Computed values

formula  symmetry  system  method  remark  result  observed
defect stannite ZnIn2Se4  I-42m  (101) surface, 15.3 Å film  HSE06@PBE  -  calculated energy band gap 1.77 eV  ZnIn2Se4 (I-42m): band gap 2.0 eV (film, 295 K, optical absorption)
AgLiCl2  R-3m  (10-10) surface, 6.5 Å film  PBE  -  ionization energy 5.90 eV  -
strontium subnitride (11-20)  R-3m  9.5 Å thin film  r2SCAN+D3(BJ)  -  D(E) averaged from about 0.2 eV below to about 0.2 eV above E$_F$ 0.355 states/eV per atom  -
tetragonal tungsten disilicide (110)  -  11.3 Å thin film  LDA  doubtful: it includes the strain energy of another functional's geometry  specific surface energy 2.73 J/m2  -
boron antimonide (110)  F-43m  5.6 Å thin film  PET-MAD-S 1.6 (machine-learned potential)  -  specific surface energy 1.34 J/m2  -
vanadium aluminum carbide MAX phase  P6$_3$/mmc  neutral Al monovacancy, simulation box of 32 atoms  PBEsol  -  D(E) averaged from about 0.4 eV below to about 0.4 eV above E$_F$ 0.626 states/eV per atom  -
zinc(II) oxide  -  thin (110)-oriented layer, approximately 10 Å thick  revPBE  -  EA 4.61 eV  -
L12 TaCo$_3$  Pm-3m  neutral Co monovacancy, Co-rich environment, 32 atoms per supercell  MACE-MPA-0 (machine-learned potential)  -  ΔE$_f$ 2.00 eV  -
Al1 In2 P3  Cc  -  HSE06@PBE  -  calculated energy band gap 2.17 eV  -
gray As  R-3m  neutral H interstitial, 32-atom cell, from the pure elements  MACE-MPA-0+D3(BJ) (machine-learned potential)  doubtful: it relaxed to a cell whose proportions differ from the given one's by over 8%  ΔE$_f$ 0.86 eV  -
ordered WSe$_{1.5}$Te$_{0.5}$  P3m1  neutral Se-on-W antisite defect (next to 6 Se), simulation box of 24 atoms  LDA  -  calculated widest DOS gap near the Fermi level E$_F$ 0.270 eV; calculated ε(lowest unoccupied) − ε(highest occupied) 0.000 eV  -
Al1 Mo1 Ti2 (110)  Fm-3m  4.4 Å thin film  PBE  doubtful: it includes the strain energy of another functional's geometry  specific surface energy 2.09 J/m2  -